crystal	symmetry	system	theory	remark	result	measured
Sr4SbCl5	Immm	-	PBEsol	doubtful	εs 9.3	-
In2Ga2S3Se	P3m1	-	r2SCAN	doubtful: it includes the strain energy of another functional's geometry	formation energy per atom -0.71 eV/atom	-
Y2ScInN4	Cmmm	-	RS-DDH	-	calculated energy gap 1.61 eV	-
WRh2Al	P4/mmm	-	PBEsol+DMFT	-	calculated energy gap 0.00 eV	-
InAl4PAs4	R3m	-1.5% axial strain in the [0001] direction	HISS	-	calculated lowest direct band-gap energy E_dir 2.304 eV	-
Cu7AgO4	C2/m	-	HSE06	-	cell volume per atom 14.9 Å^3/atom	-
Ni4GaGe3	Im-3m	-	optB86b-vdW	-	cell volume per atom 12.7 Å^3/atom	-
Mg2SnSiN4	I-42m	-3% axial strain in the [100] direction	r2SCAN	-	unit-cell parameter c 9.553 Å; calculated density 4.356 g cm⁻³; ⟨dNN⟩ 1.877 Å; shortest Sn–neighbor distance in the first coordination shell 2.082 Å; maximum first-shell bond length around tin 2.082 Å; mean ε_trans 1.193 %	-
MgAl	Pm-3m	-	r2SCAN	-	calculated energy gap 0.00 eV	MgAl (phase not stated): band gap 0 eV (metallic, no gap)
Ag6TeS6	R-3m	-	r2SCAN	-	formation energy per atom -0.04 eV/atom	-
NaRa2O6Cl	Fm-3m	-	LDA	-	optical anisotropy Δn (ne − no) 0.000	-
Ta2GaC	R3m	-	LAK	-	cell volume per atom 14.6 Å^3/atom	-
CuBr3	C2/m	-	r2SCAN+rVV10	-	DOS near EF (about ±0.2 eV) 1.312 states/eV per atom	-
Li2AlO2F	P-3m1	-	PET-OMAD-S (machine-learned potential)	-	isotropic shear modulus μ (Hill approximation) 89.66 GPa; Young's modulus E in the Hill approximation 215.5 GPa; stiffness matrix element C11 327.4 GPa; stiffness matrix element C12 64.90 GPa; stiffness matrix element C13 24.63 GPa; stiffness matrix element C33 226.5 GPa	-
AgIn3P2Se2	P-4m2	-	r2SCAN	without LO-TO splitting	ω_max(Γ) 325 cm-1	-
tetragonal AgInS2	-	(001) in-plane biaxial strain of -4.5%	B3PW91	-	calculated energy gap 1.72 eV	unstrained AgInS2 (chalcopyrite, I-42d): band gap 1.9 eV (298 K, low-temperature form)
VInAsF6	P3	-	PBEsol	-	formation energy per atom -2.03 eV/atom	-
Ti6PdPt	Pm-3	-	EAM (force field)	-	cell volume per atom 17.4 Å^3/atom	-
V4C3	Cmmm	-	GFN1-xTB (tight binding)	-	cell volume per atom 9.7 Å^3/atom	-
Zr2Mo	P-3m1	-	PBEsol	-	DOS near EF (about ±0.2 eV) 1.245 states/eV per atom; Drude plasma energy ħω_p averaged over directions 4.490 eV; basal-plane Drude plasma energy ħω_p 4.138 eV; c-axis unscreened plasma energy 5.121 eV; ρ0λ averaged over transport directions 9.815 10⁻¹⁶ Ω m²; basal-plane ρλ 10.94 10⁻¹⁶ Ω m²	-
Fe2P	I4/mcm	-	HSE06	-	calculated energy gap 0.00 eV	Fe2P (P-62m): band gap 0 eV (metallic, no gap)
InGa2Al3As6	P3m1	in the InGa2Al3P6 lattice	PBEsol	doubtful	average ε∞ 10.45; mean long-wavelength refractive index 3.232	-
ZrRuSi2	R-3m	in the ZrCoSi2 lattice	PET-OMat-S (machine-learned potential)	-	lowest ω_opt(Γ) (< 0 if imaginary) 189.0 cm-1	-
Cd4Zn3S6Se	R3m	at 1 GPa	r2SCAN+D3(BJ)	-	calculated lowest direct band-gap energy E_dir 1.266 eV	-
Na3InCl6	R-3	-	r2SCAN	doubtful	harmonic average of the effective mass of holes over crystal directions 4.570 m_0	-
VGe2I6	C2/m	-	LDA	-	formation energy per atom -0.72 eV/atom	-
ScRhNiZn	F-43m	-	HISS	without LO-TO splitting	ω_max(Γ) 261 cm-1	-
Sr2IrPtC2	Pmmm	-	PBEsol	-	cell volume per atom 19.4 Å^3/atom	-
BaPdSi2	R-3m	-	LDA	-	cell volume per atom 21.5 Å^3/atom	-
Ti4RuAg	P4/mmm	-	r2SCAN	-	ρλ along the c-axis 37.33 10⁻¹⁶ Ω m²	-
TiAsPS6	R3	-	MN15-L	-	average electron effective mass 2.01 m_0	-
LaRu2Si2N	I4/mmm	-	HSE12s	-	calculated energy gap 0.00 eV	-